According to r2SCAN, Sc3NiPt2Sn3 in P-62m has a bandgap calculated with spin–orbit coupling (SOC) of 0.00 eV. According to r2SCAN+U, TlMo6O17 in P-3m1 has a bandgap calculated with spin–orbit coupling (SOC) of 0.00 eV. In the lab, it shows a band gap of 0 eV (metallic, no gap). At the r2SCAN level, tetragonal Al4CeIrSi2 in P4/mmm, no. 123 shows a bandgap calculated with spin–orbit coupling (SOC) of 0.00 eV. Measurements on it find a band gap of 0 eV (a metal, no gap). At the r2SCAN level, monoclinic In3Pt7 in C2/m, no. 12 shows a bandgap calculated with spin–orbit coupling (SOC) of 0.00 eV. At the r2SCAN level, tetragonal Ni9Sn2V in P4/mmm, no. 123 shows a bandgap calculated with spin–orbit coupling (SOC) of 0.00 eV. At the r2SCAN+rVV10 level, monoclinic BaBi4In3 in C2/m, no. 12 shows a bandgap calculated with spin–orbit coupling (SOC) of 0.00 eV. According to HSE06, hexagonal Mo3RbTe3 in P63/m, no. 176 has a bandgap calculated with spin–orbit coupling (SOC) of 0.00 eV. According to r2SCAN, rhombohedral CoTe6Ti3 in R-3, no. 148 has a bandgap calculated with spin–orbit coupling (SOC) of 0.00 eV. At the r2SCAN level, trigonal Ba6PtRh2 in P-31m, no. 162 shows a bandgap calculated with spin–orbit coupling (SOC) of 0.00 eV. At the r2SCAN level, tetragonal Ba2GeSn3Zn4 in P-4m2, no. 115 shows a bandgap calculated with spin–orbit coupling (SOC) of 0.00 eV. At the r2SCAN level, tetragonal Hf2N in P42/mnm, no. 136 shows a bandgap calculated with spin–orbit coupling (SOC) of 0.00 eV. According to r2SCAN, V6AuSi in Pm-3 has a bandgap calculated with spin–orbit coupling (SOC) of 0.00 eV. According to r2SCAN, monoclinic CuPd3Sb in P21/m, no. 11 has a bandgap calculated with spin–orbit coupling (SOC) of 0.00 eV. According to r2SCAN, Ba3MgPt2O9 in P63/mmc has a bandgap calculated with spin–orbit coupling (SOC) of 0.00 eV. At the r2SCAN level, orthorhombic PtRhY in Imma, no. 74 shows a bandgap calculated with spin–orbit coupling (SOC) of 0.00 eV. At the r2SCAN level, LaPt2In2 in I4/mmm shows a bandgap calculated with spin–orbit coupling (SOC) of 0.00 eV. At the r2SCAN level, Hf4AuGa3 in Pmm2 shows a bandgap calculated with spin–orbit coupling (SOC) of 0.00 eV. According to r2SCAN+rVV10, Ag2GaSnSe4 in I-4 has a bandgap calculated with spin–orbit coupling (SOC) of 0.00 eV. According to r2SCAN, orthorhombic CoRhRuTa in Pmmm, no. 47 has a bandgap calculated with spin–orbit coupling (SOC) of 0.00 eV. At the r2SCAN level, tetragonal Pt2SbY5 in I4/mcm, no. 140 shows a bandgap calculated with spin–orbit coupling (SOC) of 0.00 eV. According to r2SCAN, monoclinic Al9Pt3Y2 in C2/c, no. 15 has a bandgap calculated with spin–orbit coupling (SOC) of 0.00 eV. At the r2SCAN level, Nb7W in I4/mmm shows a bandgap calculated with spin–orbit coupling (SOC) of 0.00 eV. According to r2SCAN, monoclinic Ca2Ge2Pt in C2/m, no. 12 has a bandgap calculated with spin–orbit coupling (SOC) of 0.00 eV. According to r2SCAN, monoclinic As4HfNi4TiZr in Pm, no. 6 has a bandgap calculated with spin–orbit coupling (SOC) of 0.00 eV. At the HSE06 level, monoclinic AuPdTe3 in P21/m, no. 11 shows a bandgap calculated with spin–orbit coupling (SOC) of 0.00 eV. At the r2SCAN+U+rVV10 level, Cl12Cs4CuSb2 layered double perovskite shows a bandgap calculated with spin–orbit coupling (SOC) of 0.51 eV. Experiment gives it a band gap of 1.0 eV (monoclinic layered vacancy-ordered perovskite, UV-Vis spectroscopy). According to r2SCAN, orthorhombic Ca3Sn5Zn6 in Pmmn, no. 59 has a bandgap calculated with spin–orbit coupling (SOC) of 0.00 eV. At the HSE06 level, tetragonal Cl12Rb4SbSc in P4/mmm, no. 123 shows a bandgap calculated with spin–orbit coupling (SOC) of 2.16 eV. According to r2SCAN, orthorhombic CaCu6Sn6 in Immm, no. 71 has a bandgap calculated with spin–orbit coupling (SOC) of 0.00 eV. According to r2SCAN, tetragonal HfNiPt2 in P4/mmm, no. 123 has a bandgap calculated with spin–orbit coupling (SOC) of 0.00 eV. At the HSE06 level, In2SnGeTe4 in P2/m shows a bandgap calculated with spin–orbit coupling (SOC) of 0.00 eV. According to HSE06, orthorhombic Na2RaSn in Pmmn, no. 59 has a bandgap calculated with spin–orbit coupling (SOC) of 0.00 eV.